With MN12-L, we obtain for RbCuH$_{2}$ (space group Fd$\bar{3}$m) a hole eff. mass (directional harmonic avg.) of 0.813 m_e.
Calculations on Sr$_{2}$ZrSnO$_{6}$ (space group C2/m) with DFT (r2SCAN) yield a calculated max. energy gap near E$_{F}$ of 4.713 eV and a calculated highest occupied to lowest unoccupied eigenvalue gap of 4.713 eV.
Calculations on the (001) facet of Y$_{3}$PSb$_{2}$ (space group I4/mmm) (8.9 Å thick film) with hybrid DFT (HSE06) yield a calculated band gap of 0.0 eV.
Calculations on a two-dimensional crystal of Sn$_{2}$Mo$_{2}$S$_{5}$Se$_{3}$ (space group Cm) (1-layer slab) with HSE06+D3 (remark: doubtful) yield an electron affinity (EA) of 4.9 eV.
With DFT (r2SCAN), we obtain for TiFe$_{2}$Ga (space group Fm$\bar{3}$m) (remark: doubtful) a unit-cell parameter a of 5.963 Å, a ρ of 7.184 g/cm^3, a mean nearest-neighbour distance of 2.582 Å and a shortest nearest-neighbor distance of 2.582 Å. In the lab, it shows a = 5.854 Å (diffraction).
With DFT (r2SCAN), we obtain for N replacing O (site 3 of 4) in Ti$_{6}$O$_{7}$ (space group C2/m) (site fraction 1/14) a near-Fermi-level density of states (DOS, window half-width ≈ 0.4 eV) of 0.407 states/eV per atom.
With DFT (r2SCAN), we obtain for ZrCoGa$_{2}$ (space group Cmcm) a formation energy from the elements of -0.5 eV atom⁻¹.
With SCAN+rVV10, we obtain for the (010) facet of Na$_{2}$CrF$_{4}$ (space group P2$_{1}$/c) (18.7 Å thick film) (remark: doubtful: it includes the strain energy of another functional's geometry) a surface energy σ of 0.5 J m⁻².
With r2SCAN+SOC, we obtain for HgSnBi2 (space group Fm-3m) (remark: doubtful) a near-Fermi-level density of states (DOS, window half-width ≈ 0.2 eV) of 0.629 states/eV per atom and a mean Fermi speed of 7.044 10⁵ m/s.
With DFT (r2SCAN), we obtain for vanadium replacing Si in SiWO$_{5}$ (space group C2/c) (site fraction 1/4) a total magnetization of the cell of 1 μ_B and a highest spin moment of any atom of 0.334 μ_B.
Calculations on Cu replacing Ni in PdNi$_{4}$In (space group F$\bar{4}$3m) (dopant: Cu, 25%) with BEEF-vdW yield a near-Fermi-level density of states (DOS, window half-width ≈ 0.4 eV) of 1.079 states/eV per atom.
Calculations on the (110) surface of VPt4Pd2 (space group C2/m) (10.5 Å film) with r2SCAN+SOC yield a vacuum work function of 5.1 eV.
Calculations on the (100) facet of CaFeO$_{2}$Cl (space group C2/m) (4.7 Å thick film) with DFT (PBEsol) (remark: not the ground state) yield a net magnetization of 0.7 μ_B/atom.
Calculations on Bi replacing As in CdAs$_{2}$ (cadmium diarsenide) (space group I4$_{1}$22) (dopant: Bi, 25%) with hybrid DFT (HSE06) yield a calculated max. energy gap near E$_{F}$ of 0.582 eV and a calculated highest occupied to lowest unoccupied eigenvalue gap of 0.582 eV. In the lab, undoped CdAs2 (I4122) shows a band gap of 1.0 eV (approximate value, crystalline).
Calculations on Y$_{4}$Co$_{4}$Ga (space group C2/m) with hybrid DFT (HSE06) (remark: doubtful: it includes the strain energy of another functional's geometry) yield a formation energy from the elements of 0.0 eV atom⁻¹.
Calculations on neutral H in an interstitial position in MgZnGa$_{2}$Al$_{2}$O$_{8}$ (space group Imm2) (cell size N$_{atoms}$ = 28) with LAK yield a total magnetization of the cell of 1 μ_B and a highest spin moment of any atom of 0.338 μ_B.
Calculations on La$_{4}$HfTi$_{2}$O$_{12}$ (space group R$\bar{3}$) with DFT (r2SCAN) yield a formation energy from the elements of -3.8 eV atom⁻¹.
Calculations on Mg$_{2}$GeO$_{4}$ (magnesium orthogermanate) (space group Fddd) with hybrid DFT (HSE06) yield a calculated band gap of 5.0 eV. Experimentally, Mg2GeO4 (spinel, Fd-3m) has an optical gap of 5.1 eV (film, spectroscopic ellipsometry).
With PET-MAD-S 1.6+D3(BJ) (machine-learned potential), we obtain for In3GaAs2Sb2 (space group Amm2) a cell volume per atom of 30 A^3/atom.
Calculations on Ga replacing In (site 1 of 4) in a sheet of In$_{4}$Se$_{3}$S (dopant: Ga, 6.25%) with r2SCAN+D4 yield an ionization energy of 6.3 eV.
Calculations on Se replacing Cl (site 1 of 2) in Cs$_{4}$AuHCl$_{2}$ (space group P2/m) (site fraction 1/8) with hybrid DFT (HSE06) yield a calculated max. energy gap near E$_{F}$ of 2.213 eV, a calculated highest occupied to lowest unoccupied eigenvalue gap of 0.991 eV, a total magnetization of the cell of 1 μ_B and a highest spin moment of any atom of 0.866 μ_B.
Calculations on MgSc$_{4}$Ag (space group P4/mmm) with DFT (PBEsol) (remark: without LO-TO splitting) yield a highest-frequency Γ mode without LO–TO splitting of 240 cm^-1.
Calculations on Ir replacing Pt (site 2 of 5) in CrPt$_{12}$Sn$_{3}$ (space group P4/mmm) (site fraction 1/24) with DFT (r2SCAN) yield a near-Fermi-level density of states (DOS, window half-width ≈ 0.4 eV) of 0.668 states/eV per atom, a spin polarisation of the electronic states near the Fermi level of 32.82 %, a total magnetization of the cell of 6.251 μ_B and a highest spin moment of any atom of 3.305 μ_B.
Calculations on the (100) facet of MgSO$_{4}$ (anhydrous magnesium sulfate) (space group I$\bar{4}$) (5.2 Å thick film) with MS-PBEl yield a calculated direct band gap of 6.230 eV.
With PET-OMAD-S (machine-learned potential), we obtain for TiNb$_{4}$Ge$_{3}$ (space group I4/mcm) a Voigt–Reuss–Hill shear modulus of 88.42 GPa, a Hill-averaged Young's modulus of 225.0 GPa, a C$_{11}$ of 308.1 GPa, a C$_{12}$ of 115.7 GPa, a C$_{13}$ of 92.49 GPa and a C$_{33}$ of 269.8 GPa.
With DFT (r2SCAN), we obtain for MgCd$_{2}$SSe$_{2}$ (space group P3m1) (remark: doubtful: it includes the strain energy of another functional's geometry) a formation energy from the elements of -0.9 eV atom⁻¹.
Calculations on the (001) facet of RuGa$_{2}$ (space group Fddd) (13.0 Å thick film) with DFT (LDA) yield a vacuum work function of 4.7 eV.
Calculations on CaSnHgO$_{2}$Cl$_{2}$ (space group Cm) with DFT (r2SCAN) yield a cell volume per atom of 20 A^3/atom.
With TASK, we obtain for Ni$_{3}$Pd$_{2}$Ag$_{3}$ (space group C2) a net magnetization of 0.3 μ_B/atom.
Calculations on Hf3C2 (space group R-3m) with hybrid DFT (HSE06) (remark: doubtful: it includes the strain energy of another functional's geometry) yield a formation energy from the elements of -0.9 eV atom⁻¹.
Calculations on Bi replacing Sb in AuSb (space group R$\bar{3}$m) (site fraction 1/14) with vdW-DF (remark: doubtful: it includes the strain energy of another functional's geometry) yield a substitution energy E$_{sub}$ of 0.0 eV.
Calculations on a neutral In vacancy (site 5 of 7) in In7GaSe6S2 (space group P1) (32-atom cell) with HSE06+D3(BJ) yield a calculated max. energy gap near E$_{F}$ of 1.167 eV and a calculated highest occupied to lowest unoccupied eigenvalue gap of 0.000 eV.